Calculated properties

Compound	Symmetry	System	measured	Functional	Remark	Result
Sr3Si2B6O16	P-1	at 300 K	-	r2SCAN	-	phonon frequency below which 50% of the heat is carried 71 cm⁻¹; phonon frequency below which 90% of the heat is carried 278 cm⁻¹
AuRhSe2	R-3m	-	-	r2SCAN	-	εs 15
hexagonal MoW2S6	P-6m2	-	-	r2SCAN and r2SCAN+rVV10	signs depend on the cell's orientation	electro-optic tensor element r22 0.28 pm/V
monoclinic SnAgAsTe3	P21/m	-	-	HSE06+SOC	-	intrinsic electron or hole concentration at 300 K 8.1e+14 cm⁻³; intrinsic electron or hole concentration at 600 K 6.2e+17 cm⁻³; intrinsic electron or hole concentration at 900 K 7.6e+18 cm⁻³
triclinic Zr3HfO8	P-1	-	-	r2SCAN	-	εs 19
tetragonal ZnMgGeO4	P4122	evaluated at temperature T = 600 K	-	r2SCAN	-	third-order force as a percentage of the second-order force for classical thermal displacements 20; percent of heat-carrying phonon scattering due to four-phonon processes 6; coherence contribution to lattice thermal conductivity in percent 11
orthorhombic BaSbO2Cl	Cmcm	p-type transport	-	r2SCAN+SOC	-	maximum power factor per unit relaxation time (PF/τ) at 300 K 9.7 ×10¹⁰ W/(m K² s); maximum power factor per unit relaxation time (PF/τ) at 600 K 17 ×10¹⁰ W/(m K² s); maximum power factor per unit relaxation time (PF/τ) at 900 K 23 ×10¹⁰ W/(m K² s)
tetragonal Y4Na5Si4O16F	I-4	p-type transport	-	r2SCAN+SOC	The holes are so heavy that they may hop rather than move in bands, which the calculation assumes	Seebeck coefficient at 600 K and a carrier concentration of 1e+18 cm⁻³ 842 μV/K; Seebeck coefficient at 600 K and a carrier concentration of 1e+19 cm⁻³ 643 μV/K; Seebeck coefficient at 600 K and a carrier concentration of 1e+20 cm⁻³ 445 μV/K; Seebeck coefficient at 600 K and a carrier concentration of 1e+21 cm⁻³ 248 μV/K
Zr2NiAsP	P63/mmc	-	-	r2SCAN	-	phonon cutoff energy 53 meV
CoErO3 perovskite	-	evaluated at temperature T = 600 K	-	r2SCAN+U	-	lattice thermal conductivity κL in the a direction 5.3 W/m·K; lattice thermal conductivity along [010] 4.9 W/m·K; lattice thermal conductivity along the c axis 5.0 W/m·K
Ba4CuSb3O12	Im-3m	-	-	r2SCAN	-	single-axis rms displacement u_rms (Ba, 298 K) 0.081 Å; single-axis rms displacement u_rms (Cu, 298 K) 0.105 Å; single-axis rms displacement u_rms (Sb, 298 K) 0.056 Å; single-axis rms displacement u_rms (O, 298 K) 0.093 Å
trigonal GaSrGeH	P3m1	-	-	r2SCAN	-	rms displacement of H along c at 298 K 0.143 Å; √⟨u_⊥c²⟩ of H at 298 K 0.157 Å
K2AuP	Cmcm	-	-	r2SCAN+rVV10	-	first moment of the normalized potassium partial phonon density of states 110 cm⁻¹; first moment of the normalized gold partial phonon density of states 70 cm⁻¹; first moment of the normalized phosphorus partial phonon density of states 232 cm⁻¹
trigonal Mg2YbSb2	P-3m1	-	-	r2SCAN+SOC	The undoped crystal's own electrons and holes change the coefficient by 10 μV/K or more up to 10²¹ per cm³ at 300 K, up to 10²¹ at 600 K and up to 10²¹ at 900 K, and the second set's often at heavier doping and lower temperature too. Those values, of which some even have their sign reversed, hang on the overlap, and on giving electrons and holes the same relaxation time. r2SCAN can close a real gap. HSE06 gives these bands a gap of 0.65 eV; The holes are so heavy that they may hop rather than move in bands, which the calculation assumes	σ/τ at zero doping and T = 300 K 33 ×10¹⁸ per Ω m s; σ/τ at zero doping and T = 600 K 62 ×10¹⁸ per Ω m s; σ/τ at zero doping and T = 900 K 90 ×10¹⁸ per Ω m s
K2MnTe2	Ibam	-	-	r2SCAN+rVV10	-	single-axis rms displacement u_rms (K, 298 K) 0.167 Å; single-axis rms displacement u_rms (Mn, 298 K) 0.136 Å; single-axis rms displacement u_rms (Te, 298 K) 0.148 Å
tetragonal Au2CdF8	P4/mcc	-	-	r2SCAN	without LO-TO splitting	highest Γ-point phonon frequency 642 cm⁻¹
Pu2C3-type La2C3	-	-	volume = 17.14 Å³/atom (diffraction)	r2SCAN	-	atomic volume 17 Å³ per atom
monoclinic SrP3	C2/m	-	-	r2SCAN	-	εs 15
CaAl2Si2-type Mg2BaAs2	-	-	-	r2SCAN+rVV10	-	relative change in cell parameter a (%) for a relative volume change of 1% 0.34; linear strain along c (%) per 1% increase in volume 0.32
In4Sn3O12	P1	-	-	r2SCAN	-	pressure dependence ∂νi/∂P of the highest-frequency vibration 5.1 cm-1/GPa; Grüneisen parameter of the highest-frequency mode 1.30; lowest mode Grüneisen constant from 50 cm-1 upwards 0.37; bulk modulus 180 GPa
rhombohedral Ag3YS3	R-3	p-type transport	-	r2SCAN+SOC	-	Seebeck coefficient at 600 K and a carrier concentration of 1e+18 cm⁻³ 704 μV/K; Seebeck coefficient at 600 K and a carrier concentration of 1e+19 cm⁻³ 506 μV/K; Seebeck coefficient at 600 K and a carrier concentration of 1e+20 cm⁻³ 311 μV/K; Seebeck coefficient at 600 K and a carrier concentration of 1e+21 cm⁻³ 128 μV/K
rhombohedral AgSbSeS	R3m	-	-	r2SCAN+rVV10 and r2SCAN	-	electron Fröhlich parameter αe 1.36; electron polaron stabilization energy 38 meV; polaron effective mass m*p (electron) 2.6 m₀; mean energy of the longitudinal polar phonons 28 meV
BeSnAsP	I212121	-	-	r2SCAN	-	relative change in cell parameter a (%) for a relative volume change of 1% 0.33; axial strain εb (%) at a volume strain of 1% 0.32; linear strain along c (%) per 1% increase in volume 0.34
trigonal IrTiSrO6	P312	evaluated at temperature T = 300 K	-	r2SCAN	-	median mean free path of heat-carrying phonons 18 nm; median group velocity vg of the heat carriers 2.4 km s⁻¹; median heat-carrier lifetime 7.3 ps